DFT results

beta-lead phosphate by r²SCAN+rVV10 -> theoretical bandgap 3.8 eV
Ru$_{0.033}$B$_{0.967}$As in F$\bar{4}$3m, No. 216, random solid solution by hybrid DFT (HSE06) -> theoretical bandgap 0.8 eV
Ag$_{0.375}$Cu$_{0.625}$AlSe$_{2}$ in I$\bar{4}$2d, No. 122, random solid solution by hybrid DFT (HSE06) -> theoretical bandgap 2.2 eV
Sn$_{0.25}$Ge$_{0.75}$Se in Pnma, No. 62, random solid solution by hybrid DFT (HSE06) -> theoretical bandgap 1.4 eV
Si$_{2}$Te in Cmcm, No. 63 by r²SCAN+rVV10 -> theoretical bandgap 0.0 eV
SrGaAl$_{3}$O$_{7}$ in C2/c, No. 15, random solid solution by hybrid DFT (HSE06) -> theoretical bandgap 5.2 eV
Ti$_{0.125}$Al$_{0.875}$N in P6$_{3}$mc, No. 186, random solid solution by hybrid DFT (HSE06) -> theoretical bandgap 1.7 eV
Y$_{0.75}$La$_{0.25}$VO$_{3}$ in P2$_{1}$/c, No. 14, random solid solution by hybrid DFT (HSE06) -> theoretical bandgap 2.5 eV
AgV$_{2}$P$_{4}$O$_{14}$ in P$\bar{1}$, No. 2 by DFT (r2SCAN) -> theoretical bandgap 0.0 eV
Mn$_{0.75}$Ni$_{0.25}$O in Fm$\bar{3}$m, No. 225, random solid solution by hybrid DFT (HSE06) -> theoretical bandgap 2.9 eV
C15 Ir$_{2}$Y by DFT (r2SCAN) -> theoretical bandgap 0.0 eV; vs experiment: band gap = 0 eV (a metal, no gap)
NiLa$_{2}$O$_{4}$ in Cmce, No. 64 by r²SCAN+U -> theoretical bandgap 2.5 eV; vs experiment: band gap = 4.0 eV (charge-transfer gap from optical and X-ray absorption spectra)